Calculated properties

formula  symmetry  system  theory  remark  result  expt.
ordered NiGe$_{0.25}$Si$_{0.75}$  R3  +0.5% biaxial strain in the (0001) plane  MACE-MPA-0 (machine-learned potential)  -  E$_{strain}$ 0.413 meV/atom; half-trace of the in-plane stress tensor (compression negative) 1.129 GPa  -
Zn$_3$Mg$_4$O$_7$  R-3m  R-3m order with 29% unlike pairs  MACE-MPA-0 (machine-learned potential)  -  E − E(R3m ordering) 0.634 meV/atom  -
ordered Hf$_{0.25}$Zr$_{0.75}$O$_2$  Amm2  +1% biaxial strain in the (010) plane, other dimensions held  rSCAN  -  average electron effective mass 0.89 m0  -
pyrochlore Sn$_2$Bi$_2$O$_7$  -  +1% uniaxial strain along [001]  MACE-MPA-0 (machine-learned potential)  -  cell volume per atom 14.0 Å³ per atom  -
rock-salt VC  Fm-3m  +1.6% biaxial strain in the (001) plane, other dimensions held  GGA-PBEsol  -  mean nearest-neighbour distance 2.065 Å; min. C–1NN distance 2.065 Å; first-shell C bond distance (max.) 2.098 Å  -
Fe$_4$NiMgO$_8$  R3m  -  BLYP  -  net magnetization 1.38 μB per atom  Fe4NiMgO8 (alloy, Fd-3m): saturation moment per atom 0.2132 μB (nanostructure, 5 K, SQUID saturation magnetization)
PbSi$_5$C$_6$  P31m  -  GGA-PBE  -  lowest Γ-point phonon frequency excluding acoustic modes (imaginary reported as negative) 156.4 1/cm; direction-averaged optical dielectric constant 8.510; long-wavelength refractive index n$_∞$ averaged over polarisation directions 2.917; optical birefringence (extraordinary minus ordinary) 0.066  -
HfSc$_6$MgO$_{12}$  C2  -1% biaxial strain in the (001) plane  GGA-PBE  doubtful  directional harmonic mean hole mass ⟨1/m$_h$*⟩⁻¹ 2.977 m0  -
Rh$_2$CrO$_4$  Fd-3m  -  GGA-PBEsol  doubtful  ρ 7.147 g cm⁻³; mean nearest-neighbour distance 1.880 Å; unit cell dimension a 8.426 Å; average distance from the Cr site to its 4 nearest neighbors 1.779 Å  -
PbCdSeTe  Pmm2  -  GGA-PBE  -  directional harmonic mean hole mass ⟨1/m$_h$*⟩⁻¹ 0.567 m0  -
γ-InSe  R3m  -  DFT-LDA  -  calculated bandgap energy 0.22 eV  band gap 1.35 eV (at an unstated temperature, from exciton peaks in transmission)
ordered NiGe$_{0.125}$Si$_{0.875}$  Cm  +1.6% biaxial strain in the (001) plane  GGA-PBEsol  -  cell volume per atom 12.1 Å³ per atom  -
GeFe$_2$O$_4$  Fd-3m  -  r²SCAN  -  DOS within ~0.4 eV of E$_F$ 0.345 states/eV per atom; near-E$_F$ spin polarization -97.17 %; maximum local spin moment 3.469 Bohr magnetons  ordered moment 4.05 μB (for Fe, 1.8 K, neutron powder diffraction)
FeMnCs$_2$S$_4$  Imm2  -1% biaxial strain in the (001) plane  GGA-PBE  not the ground state; doubtful  DOS within ~0.2 eV of E$_F$ 0.312 states/eV per atom; near-E$_F$ spin polarization 9.42 %  -
B2 PdMn  -  -  GGA-PBEsol  not the ground state; without LO-TO splitting  highest optical phonon frequency at Γ 207 1/cm  -
GaAl5PSb4As  Pm  +0.75% biaxial strain in the (100) plane  GGA-PBE  -  calculated bandgap energy 0.42 eV  -
NiFe  Pm-3m  at 7.5 GPa  PW91  -  DOS within ~0.2 eV of E$_F$ 1.513 states/eV per atom; near-E$_F$ spin polarization -81.26 %; maximum local spin moment 2.740 Bohr magnetons  Fe0.5Ni0.5 (alloy, Fm-3m) at ambient pressure: ordered moment 2.54 μB (single crystal, for Fe, 300 K, disordered, neutron scattering)
Bi$_2$HgSrBa  P3m1  -  PET-OMAD-S (machine-learned potential)  -  B$_0$ 31 GPa  -
β-Ge$_3$N$_4$  P6$_3$/m  -  GGA-PBE  doubtful: it includes the strain energy of another functional's geometry  E$_f$ -0.03 eV per atom  Ge3N4 (phase not stated): formation enthalpy -61.9 kJ/mol (298 K)
brownmillerite-type In$_2$Sr$_2$O$_5$  -  -  optB88-vdW  -  average electron effective mass 0.30 m0  -
VNbTi$_2$S$_8$  Pmmm  +1.5% shear strain between [010] and [100]  GGA-PBE  -  mean nearest-neighbour distance 2.368 Å; min. S–1NN distance 2.326 Å; first-shell S bond distance (max.) 2.547 Å  -
hcp Al  -  -  GGA-PBE  -  ρ 2.695 g cm⁻³; mean nearest-neighbour distance 2.839 Å; unit cell dimension a 2.839 Å; c-axis length 4.765 Å; shortest interatomic distance involving Al 2.839 Å  Al (Fm-3m): density 2.7 g/cm³ (cast)
Ni4N  P-43m  +1% biaxial strain in the (001) plane  GGA-PBEsol  -  ρ 8.011 g cm⁻³; mean nearest-neighbour distance 1.734 Å; min. Ni–1NN distance 1.734 Å; first-shell Ni bond distance (max.) 1.734 Å; perpendicular strain ε$_⊥$ along the (001) normal -1.937 %  -
CdI2-type FeBr$_2$  -  -  rev-vdW-DF2  -  cell volume per atom 24.2 Å³ per atom  volume 25.63 Å³/atom (293 K, diffraction)
Ga$_3$Cr$_2$LiO$_8$  R3m  -  PBE+U  -  unit cell dimension a 5.915 Å; c-axis length 14.85 Å  -
Sr2CP2Cl2  C2/m  -2% biaxial strain in the (001) plane  GGA-PBE  -  directional harmonic mean hole mass ⟨1/m$_h$*⟩⁻¹ 0.890 m0; E$_{strain}$ 2.298 meV/atom; half-trace of the in-plane stress tensor (compression negative) -0.643 GPa  -
Ag$_3$SCl  R3  -  GGA-PBEsol  -  C$_{33}$ 69.62 GPa; C$_{44}$ 13.62 GPa; polycrystalline Poisson's ratio ν (Hill average) 0.391; aggregate compressional wave velocity V$_P$ 3.510 km/s; transverse sound velocity v$_t$ of the polycrystalline aggregate 1.483 km/s; θ$_D$^el 182.6 K  -
B$_2$NP  R3m  +1.5% biaxial strain in the (0001) plane  GGA-PBE  -  calculated direct gap E$_g$,dir 1.270 eV  -
AlBN$_2$  Cm  +1% biaxial strain in the (001) plane  GGA-PBEsol  -  average electron effective mass 0.75 m0  -
SnC2O6  C222  -  GGA-PBEsol  -  directional harmonic mean hole mass ⟨1/m$_h$*⟩⁻¹ 2.292 m0  -
InTi  R-3m  -  GGA-PBEsol  -  DOS within ~0.2 eV of E$_F$ 1.117 states/eV per atom; average Fermi velocity 2.634 10⁵ m/s  -
PtPbSe$_4$  -  2D sheet, on the lattice of SnPtSe4  GGA-PBE  -  WF 5.23 eV  -